First-principles data

CsBrF$_6$ (cesium hexafluorobromate(V)) [#166]
functional: r2SCAN
bulk modulus: 14 GPa

Ti$_4$Pd$_3$Au [#6]
functional: r2SCAN
total magnetic moment per atom: 0.32 μB per atom

Na$_2$MnSnS$_4$ [#82], same cell size and shape as Na$_2$MnSnSe$_4$
functional: DD-PBE0
calculated band gap: 2.79 eV
measured: unstrained NaSn0.5Mn0.5S2 (alloy, trigonal, R-3m): band gap 0.7 eV

Rb$_2$AuI$_3$Br$_2$ [#2]
functional: PBEsol
remark: doubtful: the gap is so narrow that the bands may be inverted
hole effective mass m$_h$* harmonically averaged over directions: 0.076 m₀

Co$_2$WGe$_3$ [#115]
functional: r2SCAN
V/N: 14.6 Å^3/atom

Mg$_2$MnSe$_3$ [#44], at 1 gigapascals
functional: PET-OMat-S (machine-learned potential)
V/N: 25.9 Å^3/atom

Sr$_2$Ni$_3$ZnGe$_4$ [#115]
functional: PBEsol
bulk modulus: 93 GPa

YLu2As3 [I4/mmm]
functional: WC
density of states within about 0.2 eV of the Fermi energy: 0.109 states/eV per atom

C$_4$H$_8$N$_2$O$_2$Se [#2], [010] axis strained uniaxially by +3%
functional: HSE06+D3
V/N: 10.0 Å^3/atom

MnCo2Pt5 [Cmmm]
functional: PBEsol
total magnetic moment per atom: 1.04 μB per atom

USSe [#62], [100] axis strained uniaxially by +1%
functional: HSE06
highest spin magnetic moment among all atomic sites: 1.914 μ_B

C$_4$H$_{12}$Br$_4$FeP [#216]
functional: DSH
calculated band gap: 5.92 eV

CdSnCl$_6$ [#149]
functional: r2SCAN
V/N: 24.6 Å^3/atom

Hf$_4$AuIn$_3$ [#139]
functional: PBEsol
enthalpy of formation: -0.31 eV atom⁻¹

CoGa$_2$Al$_6$ [#189]
functional: HSE06
calculated band gap: 0.00 eV

VRhPd$_6$ [#123]
functional: r2SCAN
bulk modulus: 190 GPa

Ruddlesden-Popper distrontium stannate [#139]
functional: LAK
conduction-band effective mass: 0.36 m₀

MgTi$_3$Ru$_4$ [#166], (0001) in-plane biaxial strain of +2%
functional: WC
density of states within about 0.2 eV of the Fermi energy: 0.639 states/eV per atom

C$_{10}$H$_6$Cl$_2$N$_2$O$_4$ [#2], (001) in-plane biaxial strain of +2%
functional: r2SCAN
calculated band gap: 1.57 eV

AlAsSiS [#156], (0001) in-plane biaxial strain of -1%
functional: RS-DDH
calculated band gap: 2.03 eV

RbErS2 [R-3m]
functional: PBEsol
lattice parameter a: 4.006 Å
c lattice constant: 22.55 Å
calculated density: 5.035 g/cc
average nearest-neighbour interatomic distance: 2.861 Å
shortest bond length from Er to its first coordination sphere: 2.721 Å
maximum first-shell Er–neighbour separation r$_{max}$: 2.721 Å
measured: a = 4.026, c = 22.802 Å

Pt$_6$Se [#166]
functional: SCAN
density of states within about 0.2 eV of the Fermi energy: 0.610 states/eV per atom

TiRhCoIn [I-4m2]
functional: r2SCAN
calculated band gap: 0.00 eV

Co$_2$Cu$_3$Fe$_3$ [#6]
functional: r2SCAN
total magnetic moment per atom: 1.54 μB per atom